Crystal	Symmetry	Case	Method	Remark	Result	expt.
monoclinic Ga2Si2O7	C2/m, #12	-	DFT-PBEsol	-	hole mass (harmonic mean over directions) 1.537 m_e; shear modulus (Hill average) 60.71 GPa; Young's modulus (Hill average) 164.2 GPa; Poisson's ratio (Hill average) 0.352; longitudinal speed of sound in a polycrystal 7.726 km/s	-
orthorhombic Mn2Al3Ga3	Cmm2, #35	-	hybrid DFT (HSE06)	-	calculated band gap 0.00 eV	-
Ta3MoC4	I4/mmm	-	PET-OMAD-S (machine-learned potential)	-	energy of formation -0.49 eV/atom	-
2H-WTe2	P63/mmc	-	r2SCAN+rVV10	-	mean electron mass 0.44 m_e	-
zinc-blende BeS	F-43m	+1.5% biaxial strain in the (111) plane, other dimensions held	mBJ	-	hole mass (harmonic mean over directions) 0.580 m_e	-
orthorhombic TiIr	Pmma, #51	-	DFT (r2SCAN)	doubtful: two programs disagree under PBEsol	refractive index at 589 nm 4.338; extinction coefficient at 589 nm 3.417; extinction coefficient at 193 nm 2.719	-
2H-NbSe2	P63/mmc, #194	-	rVV10	doubtful: a label or description may not fit the structure that was computed	volume 23.0 Å³/atom	volume 21.44 Å³/atom (diffraction)
monoclinic MgCu2SiSSe3	Cm, #8	+0.8% biaxial strain in the (001) plane	DFT-PBEsol	-	mean electron mass 0.14 m_e	-
hexagonal ZrIrSb	P-62m, #189	-	PET-MAD-S 1.6 (machine-learned potential)	-	bulk modulus 165 GPa	-
rhombohedral PtP	R-3m, #166	-4.5% biaxial strain in the (0001) plane, other dimensions held	DFT (r2SCAN)	-	density of states within about 0.2 eV of the Fermi level 0.536 states/eV per atom; mean Fermi velocity 5.779 10⁵ m/s; energy relative to the unstrained cell 87.03 meV/atom; mean in-plane stress, positive in tension -21.21 GPa	-
rhombohedral Cs2Rb2HgSb2	R-3m, #166	-1% biaxial strain in the (0001) plane	DFT (r2SCAN)	-	volume 52.1 Å³/atom	-
C8H6N2O2Te4	P-1	-1.5% biaxial strain in the (010) plane	rVV10	-	volume 14.3 Å³/atom	-
cubic perovskite BaSiO3	Pm-3m, #221	-	MS2	-	mean electron mass 0.22 m_e	-
orthorhombic CdCuMg2O4	Pmm2, #25	-	rev-vdW-DF2	-	net moment 0.08 μB/atom	-
cubic ZrMnCoSn	F-43m, #216	-	DFT (LDA)	-	volume 14.4 Å³/atom	-
YSi3	I4/mmm	-	MACE-MPA-0 (machine-learned potential)	-	shear modulus (Hill average) 48.47 GPa; Young's modulus (Hill average) 124.3 GPa; elastic constant C11 152.3 GPa; elastic constant C12 60.64 GPa; elastic constant C13 63.83 GPa; elastic constant C33 176.4 GPa	-
AuAl8	I4/mmm	+0.75% biaxial strain in the (100) plane	WC	-	density of states within about 0.2 eV of the Fermi level 0.332 states/eV per atom	-
trigonal Na3BiAs6Se12	P-3, #147	-	DFT (r2SCAN)	-	energy of formation -0.43 eV/atom	-
tetragonal Ni5In2Sn	I4/mmm, #139	-	DFT (r2SCAN)	-	density 9.532 g/cm³; mean distance to the nearest neighbour 2.630 Å; lattice constant a 6.181 Å; lattice constant c 5.854 Å; mean distance from the Ni site to its 10 nearest neighbours 2.689 Å	-
tetragonal CuAl3In2Se8	P-4, #81	-	HSE12	-	calculated smallest direct gap 2.171 eV; median energy of the optical transitions 6.853 eV	-
hexagonal InCuAl2O4	P-6m2, #187	-	WC	-	lowest optical phonon at the zone centre (negative if imaginary) 54.10 cm⁻¹	-
RbPbCl3	R-3	-	hybrid DFT (HSE06)	-	calculated smallest direct gap 4.743 eV	-
monoclinic C6H18Si2S	C2/c, #15	-	r2SCAN+rVV10	-	volume 9.9 Å³/atom	volume 10.43 Å³/atom (100 K, diffraction)
hexagonal YNi3Si2	P6/mmm, #191	-	MACE-MPA-0 (machine-learned potential)	-	energy of formation -0.73 eV/atom	-
monoclinic Rh2CuAl	P2/m, #10	-	LAK	doubtful	mean Fermi velocity 4.411 10⁵ m/s	-
tetragonal CsAgCdSe2	I-4m2, #119	-	WC	-	onset of strong absorption (10 per μm) 2.516 eV; reflectance at 589 nm 23.85 %; refractive index at 589 nm 2.825; extinction coefficient at 589 nm 0.457; refractive index at 193 nm 1.577; extinction coefficient at 193 nm 2.061	-
trigonal Nb4Ga2BC	P312, #149	-	DFT-PBEsol	-	volume 14.5 Å³/atom	-
tetragonal Os4Al	I4/m, #87	-	PET-OMat-S (machine-learned potential)	-	volume 14.4 Å³/atom	-
rhombohedral F	R-3m, #166	at 4 GPa	DFT (LDA)	-	mean electron mass 1.32 m_e	-
trigonal InGaS2	P3m1, #156	-	HSE06+D3	-	calculated band gap 2.07 eV	-
hexagonal BaAu3Ni2	P6/mmm, #191	-	SG4	-	volume 18.5 Å³/atom	-
cubic Mg2Ge	-	+2% uniaxial strain along [001]	DFT (LDA)	-	onset of strong absorption (10 per μm) 1.521 eV; reflectance at 589 nm 52.80 %; refractive index at 589 nm 5.921; extinction coefficient at 589 nm 1.507; refractive index at 193 nm 0.398; extinction coefficient at 193 nm 2.064	unstrained Mg2Ge (Fm-3m): refractive index 3.9 (at 550 nm, approximate value)